Computed values

Hf2WTiO8 (Pm), -1.6% biaxial strain in the (001) plane | revPBE | mean density of states in a window of roughly ±0.4 eV centred on EF: 0.325 states/eV per atom | degree of spin polarisation around EF: 30.73 % | largest local spin magnetic moment μ_spin: 0.374 Bohr magnetons
RhPt (P4/mmm), +1.6% biaxial strain in the (110) plane | PW91 | computed bandgap energy: 0.00 eV
Y2Si2O7 (Fd-3m), at 6 GPa | rSCAN | directional harmonic mean hole mass ⟨1/mh*⟩⁻¹: 1.470 m_e
TiO2 (P4_2/mnm), on the lattice of GeO2 | PBE+D3(BJ)-ATM | computed bandgap energy: 1.98 eV; vs lab value: unstrained TiO2 (rutile, P42/mnm): band gap = 3.1 eV (bulk)
V6Ni11B4C (C2/m) | DFT (PBE) | magnetic moment per atom: 0.03 μB per atom
Pd2TeSe3 (P21), -2.25% biaxial strain in the (010) plane | DFT-LDA | mean density of states in a window of roughly ±0.4 eV centred on EF: 0.544 states/eV per atom
Ti6MgAlC2 (P4/mmm) | DFT (PBEsol) | mean density of states in a window of roughly ±0.2 eV centred on EF: 0.574 states/eV per atom
HfWO5 (I4mm), at 6 GPa | DFT (PBE) | ΔV/V: -4.627 %
MnP-type FeAs, +1.5% biaxial strain in the (100) plane, other dimensions held | DFT (PBEsol) | mean nearest-neighbour (NN) spacing: 2.319 angstrom | minimum first-shell distance around As: 2.319 angstrom | largest As–ligand distance in the first coordination shell: 2.490 angstrom
NiRu (R-3m), on the lattice of NiFe | DFT-LDA | mean density of states in a window of roughly ±0.2 eV centred on EF: 1.136 states/eV per atom | avg. Fermi velocity vF: 4.089 10⁵ m/s | largest local spin magnetic moment μ_spin: 0.000 Bohr magnetons
PbHgS2 (P3m1) | DFT (PBEsol) | computed bandgap energy: 0.53 eV
CuV2O6 (P-1), +1.5% biaxial strain in the (010) plane, other dimensions held | DFT (PBEsol) | mean nearest-neighbour (NN) spacing: 1.740 angstrom | minimum first-shell distance around V: 1.662 angstrom | largest V–ligand distance in the first coordination shell: 1.986 angstrom
AgPt (P-6m2) | DFT (PBEsol) | product of resistivity and electron mean free path in the ab plane: 7.244 10⁻¹⁶ Ω m² | c-axis resistivity–mean free path product: 12.85 10⁻¹⁶ Ω m²
NiAs-type CrSb (P6_3/mmc), spins alternating (0001) planes | DFT (PBE) | magnetic moment per atom: 0.00 μB per atom
TaSi5C3Ge3 (P3m1) | DFT (PBE) | volume per atom: 16.1 Å3/atom
ordered CsTlBr1.5Cl1.5 (Fmm2) | DFT (PBEsol) | electron band mass: 0.22 m_e
Ge2Sn3SiN8 (Pm), -0.75% biaxial strain in the (100) plane | r2SCAN meta-GGA | energy difference ΔE with respect to the unstrained lattice: 1.519 meV per atom | mean in-plane stress σ∥ (positive = tensile): -2.054 GPa
TiMoSi4 (F222), +2% uniaxial strain along [100] | MACE-MPA-0 (machine-learned potential) | volume per atom: 13.9 Å3/atom
Si (Ia-3), +3% biaxial strain in the (001) plane | PET-MAD-S 1.6 (machine-learned potential) | volume per atom: 19.2 Å3/atom; vs lab value: unstrained Si (Ia-3): volume = 18.26 Å³/atom (diffraction)
ordered Ta0.5Nb0.5C (P-6), -0.8% biaxial strain in the (0001) plane | r²SCAN+SOC | mean density of states in a window of roughly ±0.4 eV centred on EF: 0.422 states/eV per atom
ordered In0.4Al0.6Sb0.4As0.6 (R3m), at 2 GPa | r2SCAN meta-GGA | lattice parameter along the a axis: 4.219 angstrom | length of lattice vector c: 52.02 angstrom | ρ: 4.838 g/cc | mean nearest-neighbour (NN) spacing: 2.535 angstrom | average Sb-site bond length (4 nearest neighbors): 2.673 angstrom
NbPtSiP (P4/nmm) | MACE-MPA-0 (machine-learned potential) | lowest zone-centre optic mode frequency (negative when imaginary): -89.53 cm^-1
Ni2SeS (P-6m2) | DFT (PBE) | mean density of states in a window of roughly ±0.2 eV centred on EF: 0.686 states/eV per atom | avg. Fermi velocity vF: 3.429 10⁵ m/s
NaLi3V4O12 (C2) | PBE+U | formation energy: -2.42 eV per atom